Calculated properties

ordered Cd0.2Mg0.8S (space group R3m, rhombohedral) was studied in DFT (PBEsol), where its V/N equals 23 Å³ per atom. Ho2Gd2B2C3 (space group Pbam, orthorhombic) was studied in PBE+U, where its V/N equals 17 Å³ per atom. Within PET-MAD-S 1.6 (machine-learned potential), TiVSi2 (space group R-3m) is found to have a ΔE_f of -0.3 eV atom⁻¹. sodium thallium chromium oxide (Na4Tl2Cr2O7) (space group P2/c, monoclinic) was studied in DFT (r2SCAN), where its maximum local spin moment equals 1.860 μ_B. Within DFT (PBEsol), lanthanum zinc indium carbide (La6ZnInC2) (space group P4/mmm, tetragonal) is found to have a ΔE_f of -0.2 eV atom⁻¹. Within MACE-MPA-0+D3(BJ) (machine-learned potential), BaSiN2 (space group P3m1) is found to have a ΔE_f of -0.3 eV atom⁻¹. Within DFT (LDA), B4N3As (space group Pmm2) is found to have a DOS within ~0.2 eV of E_F of 0.058 states/eV per atom. indium vanadate (InVO4) (space group Cmmm, orthorhombic) was studied in DFT (PBEsol), where its electron band mass equals 0.81 m_e. PtNi3Si4 (space group Cmmm) (on the lattice of PtNi3Al4) was studied in LAK, where its DOS within ~0.2 eV of E_F equals 0.311 states/eV per atom. LiCl (space group P63mc) was studied in HSE06@PBE, where its calculated minimum direct band gap equals 7.293 eV. In the lab, LiCl (Fm-3m) shows a band gap of 9.4 eV. MoNb2CN2 (space group P3m1) was studied in DFT (LDA), where its DOS within ~0.2 eV of E_F equals 0.518 states/eV per atom. HfSSe (space group P2/m, monoclinic) (+1% uniaxial deformation along [001]) was studied in PBE+D3(BJ), where its longest S bond length in the first coordination shell equals 2.547 angstrom and its mean strain normal to the load axis equals -0.168 %. Within optB88-vdW, an atomically thin sheet of tungsten dioxide (WO2) is found to have a CBM depth below vacuum of 5.4 eV. Within DFT (r2SCAN), intermetallic PtAu (space group P-6m2, hexagonal) is found to have a V/N of 16 Å³ per atom. Ga2AsP (space group Cm) (-2% uniaxial strain along [001]) was studied in DFT (PBEsol), where its V/N equals 21 Å³ per atom. Within MACE-MPA-0 (machine-learned potential), LaGdO2Se (space group P3m1) is found to have a ΔE_f of -3.2 eV atom⁻¹. Within HSEsol, barium strontium titanium oxide (BaSrTiO4) (space group I4mm, tetragonal) is found to have a calculated minimum direct band gap of 3.513 eV. Hg2PBr (space group R3m, rhombohedral) was studied in TPSS, where its DOS within ~0.2 eV of E_F equals 0.117 states/eV per atom. Within vdW-DF, strontium orthovanadate (Sr3V2O8) (space group R-3m, rhombohedral) (+2.4% uniaxial deformation along [0001]) is found to have a V/N of 15 Å³ per atom. When unstrained Sr3V2O8 (R-3m) is measured, the volume is 14.10 Å³/atom (diffraction). Within DFT (PBEsol), cobalt boride (Co4B3) (space group C2/c, monoclinic) (+3% strain along [010], no Poisson relaxation) is found to have a DOS within ~0.4 eV of E_F of 0.944 states/eV per atom, a spin polarization near the Fermi level of -20.70 %, a maximum local spin moment of 0.285 μ_B, a strain energy of 9.513 meV/atom and an applied uniaxial stress (σ > 0 for tension) of 12.43 GPa. Within DFT (PBE), GeSi2N4 (space group Pm, monoclinic) (+2.4% biaxial strain in (100), no Poisson relaxation) is found to have a hole effective mass m_h* harmonically averaged over directions of 1.173 m_e and a mean in-plane stress σ_∥ (positive = tensile) of 11.19 GPa. indium silver oxide (InAgO) (space group P4/mmm, tetragonal) was studied in RPBE, where its V/N equals 19 Å³ per atom. CsCl-type FeTi was studied in EAM (force field), where its bulk modulus K equals 141 GPa. An atomically thin sheet of germanium (Ge) was studied in DFT (PBE), where its DOS within ~0.2 eV of E_F equals 0.147 states/eV per atom and its average in-plane Young's modulus of the sheet equals 50.71 N/m.